## CrFe5Ir2N2 [I4/mmm, no. 139]
PET-OMat-S (machine-learned potential) results
remark: doubtful: the cell and its end members may not have kept one structure
alloy formation enthalpy from the Pm-3m parent compounds Cr3IrN and Fe3IrN: 1.731 meV/atom

## CaMgSi3 [Pmn21]
DFT (r2SCAN) results
ΔEf: -0.1 eV/atom

## MgZnAl [Imma]
hybrid DFT (HSE06) results
lowest zone-center optical phonon frequency (negative if imaginary): 75.34 1/cm

## LiAlO2 [R-3m, no. 166]
hybrid DFT (HSE06) results
computed bandgap energy: 5.7 eV

## TiRu2Ge [Fm-3m], +3.6% shear strain between [110] and [001]
hybrid DFT (HSE06) results
remark: doubtful
computed minimum direct band gap: 0.730 eV

## La2GaNiO6 [R-3, no. 148]
DFT (r2SCAN) results
remark: without LO-TO splitting
highest optical phonon frequency at Γ: 686 1/cm

## GaPO4 [I-4, no. 82]
hybrid DFT (HSE06) results
average volume per atom: 15 Å³/atom
measured: GaPO4 (P3121): volume 12.74 Å³/atom (293 K, diffraction)

## LaRhSi [P4/nmm, no. 129]
optPBE-vdW results
DOS within ~0.2 eV of EF: 0.956 states/eV per atom

## RbCa2TaO5 [Immm]
DFT (r2SCAN) results
remark: without LO-TO splitting
highest optical phonon frequency at Γ: 737 1/cm

## GeSi6C7 [I-4m2, no. 119]
DFT (r2SCAN) results
ΔEf: -0.3 eV/atom

## ordered Ba2.5Ca0.5GaO [I4/mmm, no. 139]
SevenNet-l3i5 (machine-learned potential) results
average volume per atom: 32 Å³/atom

## HfZr2VN2 [Amm2, no. 38]
MACE-MPA-0 (machine-learned potential) results
highest Γ-point phonon frequency of the simulation cell: 468.7 1/cm